Calculations on CsBaF3 (Pnma) with r2SCAN yield a volume per atom of 25 A^3/atom.
With r2SCAN, we obtain for RaSiSe3 (Pnma, No. 62) a volume per atom of 30 A^3/atom.
Calculations on Ni6PtGa intermetallic (Fm-3m, No. 225) with r2SCAN yield a volume per atom of 12 A^3/atom.
Calculations on Nb4SeS (P4mm) with r²SCAN+rVV10 yield a volume per atom of 18 A^3/atom.
With r2SCAN, we obtain for Cs2Hg3C22 (cesium mercury carbide) (Cmcm, No. 63) a volume per atom of 14 A^3/atom.
With HSE06, we obtain for ZnGaAlGeN4 (I-4, No. 82) a volume per atom of 11 A^3/atom.
With r2SCAN, we obtain for Tl3TaSe4 (thallium tantalum selenide) (I-43m, No. 217) a volume per atom of 32 A^3/atom.
Calculations on Ta5Nb2Ge4C4 (P2/m, No. 10) with r2SCAN yield a volume per atom of 14 A^3/atom.
Calculations on CaZr2WO8 (calcium zirconium tungsten oxide) (I-42m, No. 121) with r2SCAN yield a volume per atom of 12 A^3/atom.
With r²SCAN+rVV10, we obtain for KHf2GeTe2 (P-3m1, No. 164) a volume per atom of 26 A^3/atom.
With r2SCAN, we obtain for OsIrSiP7 (P1, No. 1) a volume per atom of 16 A^3/atom.
With r²SCAN+rVV10, we obtain for AlTaO4 (aluminum tantalum oxide) (C2/m, No. 12) a volume per atom of 12 A^3/atom. In experiments on it, the volume is 11.73 Å³/atom (diffraction).
With r2SCAN, we obtain for Ca8Au3Si12 (calcium gold silicide) (Amm2, No. 38) a volume per atom of 22 A^3/atom.
With r2SCAN, we obtain for Ti6V2C3N4 (I4/mmm, No. 139) a volume per atom of 10 A^3/atom.
Calculations on PbSnSb2Te2 (P3m1, No. 156) with r²SCAN+rVV10 yield a volume per atom of 33 A^3/atom.
With r2SCAN, we obtain for BaGeC (Immm) a volume per atom of 25 A^3/atom.
Calculations on Ti3W4C7 (titanium tungsten carbide) (R-3m, No. 166) with r2SCAN yield a volume per atom of 10 A^3/atom.
Calculations on CaMgZnAs2 (P3m1) with HSE06 yield a volume per atom of 22 A^3/atom.
Calculations on TlInSb2 (thallium indium antimonide) (I-42d, No. 122) with r²SCAN+rVV10 yield a volume per atom of 36 A^3/atom.
With r2SCAN, we obtain for chalcopyrite MgSiP2 a volume per atom of 21 A^3/atom. Measurements on it find a volume of 20.65 Å³/atom (diffraction).
With r²SCANh, we obtain for Sr8CuSn7O24 (strontium copper tin oxide) (P-1, No. 2) a volume per atom of 13 A^3/atom.
Calculations on NiPt6Zn2 intermetallic (C2/m, No. 12) with r2SCAN yield a volume per atom of 14 A^3/atom.
With r2SCAN, we obtain for Pm2Zr2O7 (promethium zirconium oxide) (P21, No. 4) a volume per atom of 14 A^3/atom.
Calculations on Ni2SiO4 (Pnma, No. 62) with r²SCAN+U+rVV10 yield a volume per atom of 10 A^3/atom. Experiment gives it a volume of 10.11 Å³/atom (diffraction).